- LuB2, (11-20) film, about 10 Å thick, with Y for the outermost Lu: PBEsol calculated bandgap energy 0.0 eV
- 6H-CdI₂ in P-3m1, No. 164: PBE calculated bandgap energy 2.2 eV [expt.: CdI2 (phase not stated): band gap 3.5 eV]
- α-O₅V₂ in Pmmn, No. 59: HSE06 calculated bandgap energy 3.3 eV [expt.: band gap 2.17 eV (n-type, bulk oxide)]
- monoclinic Al₄GeO₈ in C2/m, No. 12: PBE0@PBE calculated bandgap energy 6.6 eV
- ZrSiO4 in P2: PBE calculated bandgap energy 4.9 eV [expt.: ZrSiO4 (body-centred tetragonal, I41/amd): band gap 6.5 eV (approximate experimental value)]
- hexagonal Na₃Sb, (10-10) surface, 4.6 Å film: r2SCAN calculated bandgap energy 0.6 eV [expt.: Na3Sb (hexagonal, Na3As type, P63/mmc): band gap 1.1 eV (n-type)]
- tetragonal HfO₈Si₂Zr in I-4, No. 82: r2SCAN calculated bandgap energy 4.8 eV
- HfCoB in P-62m: PBEsol calculated bandgap energy 0.0 eV
- rhombohedral Li₅Sn₂ in R-3m, No. 166, (0001) surface, 13.2 Å film: r2SCAN calculated bandgap energy 0.0 eV
- monoclinic GeHfN₈Si₃Zr in Pm, No. 6: optB88-vdW calculated bandgap energy 2.3 eV
- antifluorite Na2Se in Fm-3m, (110) surface, 9.7 Å film: HSE06@PBE calculated bandgap energy 2.9 eV
- theta-Al₂O₃, (100) surface, 11.5 Å film: HSE06@PBE calculated bandgap energy 6.1 eV [expt.: bulk Al2O3 (θ, C2/m): band gap 7.4 eV]
- CuPt-ordered GaP₀.₅As₀.₅, (11-20) surface, 5.9 Å film: HSEsol calculated bandgap energy 0.8 eV [expt.: bulk GaP0.5As0.5 (alloy, F-43m): band gap 2.0 eV (300 K)]
- orthorhombic AsGa₃P₂ in Cmc2₁, No. 36, (100) surface, 5.8 Å film: HSE06@PBE calculated bandgap energy 1.6 eV
- MgO, (10-10)-oriented film, about 14 Å thick, with Cu for the outermost Mg: PBEsol calculated bandgap energy 0.0 eV
- cubic AgMgTiTl in F-43m, No. 216, (110) surface, 7.2 Å film: r2SCAN calculated bandgap energy 0.0 eV
- hexagonal MoN₂V in P-6m2, No. 187, (11-20) surface, 7.1 Å film: PBE calculated bandgap energy 0.0 eV
- NiAs-type BiNi, (10-10) surface, 10.7 Å film: LDA calculated bandgap energy 0.0 eV [expt.: bulk BiNi (B8_1, P63/mmc): band gap 0 eV (a metal, no gap)]
- GaPO4 in I-4, (100) surface, 7.4 Å film: HSE06@PBE calculated bandgap energy 5.1 eV [expt.: bulk GaPO4 (P3121): band gap 7.1 eV]
- WMoS4 in Pmma, sheet, 3 layers: PBE+D3(BJ) calculated bandgap energy 1.0 eV [expt.: WMoS4 (alloy, P63/mmc): band gap 2.2 eV (1 layer, 300 K, scanning tunnelling spectroscopy)]
- monoclinic O₃SnZn in C2/m, No. 12, (100) surface, 19.0 Å film: HSE06@PBE calculated bandgap energy 2.3 eV [expt.: bulk O3SnZn (R-3): optical gap 3.7 eV (at an unstated temperature, by optical absorption)]
- Ga4AlSb5 in R3m, (11-20) surface, 8.7 Å film: PBE+D3 calculated bandgap energy 0.7 eV [expt.: Al0.2Ga0.8Sb (alloy, F-43m): band gap 0.94 eV (300 K, cast ingot, p-type 8.6e17 to 2.8e18 cm-3, optical)]
- Co2AsI in P-6m2, (11-20) surface, 7.2 Å film: PBEsol calculated bandgap energy 0.0 eV
- monoclinic ordered GeSe₀.₅Te₀.₅ in Cm, No. 8, (010) surface, 6.1 Å film: HSE06 calculated bandgap energy 1.2 eV
- CoSiV, (110)-oriented film, about 12 Å thick (on the ordered crystal's own axes), with Ti for the outermost Si: LDA calculated bandgap energy 0.0 eV
- orthorhombic IIn in Cmcm, No. 63, (010) surface, 18.6 Å film: HSE06@PBE calculated bandgap energy 1.9 eV
- ScTe2Sb3Se in R3m, (11-20) surface, 10.4 Å film: PBE calculated bandgap energy 0.0 eV
- SSe₅W₃, ultrathin sheet: r2SCAN calculated bandgap energy 1.7 eV
- monoclinic Al₄As₂PSb in Cm, No. 8, (010) surface, 10.2 Å film: HSE06 calculated bandgap energy 1.3 eV
- trigonal Al₂GaInN₄ in P3m1, No. 156, (11-20) surface, 8.1 Å film: HSE06@PBE calculated bandgap energy 2.3 eV
- orthorhombic O₄TaTi in Cmmm, No. 65, (010) surface, 6.8 Å film: vdW-DF-C09 calculated bandgap energy 0.0 eV
- ordered PbTe₀.₅Se₀.₅, ultrathin sheet: rev-vdW-DF2 calculated bandgap energy 1.1 eV